First-principles data

We ran r2SCAN+rVV10 on K2AgBSe4 (space group P-1, no. 2) and found that its ΔEf is -0.7 eV per atom.
When orthorhombic CrVO4 (space group Cmcm, no. 63) is calculated with r²SCAN, the density ρ is 4.04 g cm⁻³ and the crystal binding energy relative to isolated atoms is 5.75 eV per atom.
We ran r2SCAN+D4 on monoclinic Cd(OH)2 and found that its cell volume per atom is 10 Å³/atom. Measurements on it find a volume of 9.85 Å³/atom (diffraction).
When LiBeN (space group R3m, no. 160) is calculated with HSE06, the bulk modulus K at the HSE06 level is 119 GPa, the HSE06 shear modulus G is 100 GPa and the elastic modulus E at the HSE06 level is 235 GPa.
We ran HSE06 with spin-orbit coupling on CsTaI6 (space group R-3, no. 148) and found that its Eg (HSE06+SOC) is 1.24 eV, its HSE06 spin-splitting energy ΔE at the VBM is 0.000 meV, its linear spin-splitting coefficient at the valence band maximum (HSE06) is 0.00 eV Å, its HSE06 Rashba fraction of the VBM spin texture is 0.0 %, its HSE06 spin-splitting energy ΔE at the CBM is 0.000 meV and its HSE06 k-linear spin-splitting coefficient at the CBM is 0.00 eV Å.
When La(CN2)Br (space group P21/m, no. 11) is calculated with r²SCAN, the density ρ is 5.04 g cm⁻³, the energy relative to the most stable decomposition products is -33 meV/atom and the crystal binding energy relative to isolated atoms is 5.81 eV per atom.
We ran PBE on Mg2Ir5BeB2 (space group P4/mbm, no. 127) and found that its ΔEf is -0.5 eV per atom.
We ran HSE06 on NaInTe2 (space group I-42d, no. 122) and found that its cell volume per atom is 39 Å³/atom. Experiment gives NaInTe2 (I4/mcm) a volume of 31.53 Å³/atom (diffraction).
We ran r²SCAN on 2H-BaMnO3 (space group P63/mmc, no. 194) and found that its density ρ is 5.88 g cm⁻³, its energy relative to the most stable decomposition products is -30 meV/atom and its crystal binding energy relative to isolated atoms is 5.38 eV per atom. In the lab, BaMnO3 (β, hexagonal, P63/mmc) shows a density of 6.07 g/cm³ (pycnometry).
We ran PBE on Zr5Ga3 (space group P63/mcm, no. 193) and found that its density ρ is 6.75 g cm⁻³, its energy relative to the most stable decomposition products is 7 meV/atom, its crystal binding energy relative to isolated atoms is 5.37 eV per atom and its DOS at the Fermi level is 1.20 per eV per atom.
When NaPtAs (space group Cmcm, no. 63) is calculated with r²SCAN, the ΔEf is -0.6 eV per atom.
We ran r²SCAN on LiIr3 (space group P63/mmc) and found that its theoretical band gap is 0.0 eV.
We ran r²SCAN on Ru2TlGe2 (space group I4/mmm, no. 139) and found that its density ρ is 10.26 g cm⁻³, its energy relative to the most stable decomposition products is 271 meV/atom, its crystal binding energy relative to isolated atoms is 4.43 eV per atom and its DOS at the Fermi level is 0.83 per eV per atom.
When Na5FeS4 (space group I-42m, no. 121) is calculated with r²SCAN, the largest atom-resolved magnetic moment is 3.73 μ_B, the saturation magnetization is 0.00 T and the E(lowest non-FM order) − E(FM) is -11 meV per magnetic atom.
We ran r2SCAN+U on Fe(OH)2F (space group Cc, no. 9) and found that its net magnetic moment μ is 0.0 μB/atom.
When Ba4Se3Cl2 (space group R-3m) is calculated with G₀W₀@r2SCAN, the theoretical Eg,dir − Eg (G0W0, no excitonic effects) is 0.23 eV.
When CoPO4 (space group Cc, no. 9) is calculated with r2SCAN+U, the theoretical direct band gap is 1.67 eV.
When NaTlFe2O6 (space group P21, no. 4) is calculated with r2SCAN+U, the largest atom-resolved magnetic moment is 3.70 μ_B, the saturation magnetization is 0.00 T and the E(lowest non-FM order) − E(FM) is -4 meV per magnetic atom.
When Mg2ZnN2 (space group P3m1, no. 156) is calculated with r²SCAN, the density ρ is 4.16 g cm⁻³ and the crystal binding energy relative to isolated atoms is 3.48 eV per atom.
We ran r²SCAN on Li2GeVO5 (space group P4/nmm, no. 129) and found that its G-modulus is 56 GPa and its Young's modulus is 143 GPa.
We ran r²SCAN on Sr2CoTiO6 (space group Fm-3m, no. 225) and found that its density ρ is 5.63 g cm⁻³ and its crystal binding energy relative to isolated atoms is 5.71 eV per atom.
When Th2SiTe2 (space group R-3m, no. 166) is calculated with r2SCAN+rVV10, the density ρ is 7.22 g cm⁻³, the energy relative to the most stable decomposition products is 185 meV/atom and the crystal binding energy relative to isolated atoms is 5.55 eV per atom.
We ran r²SCAN on K2Cu3CoO6 (space group R-3m) and found that its ΔEf is -1.1 eV per atom.
When IrPt2B2 (space group P63/mmc, no. 194) is calculated with LDA, the theoretical band gap is 0.0 eV.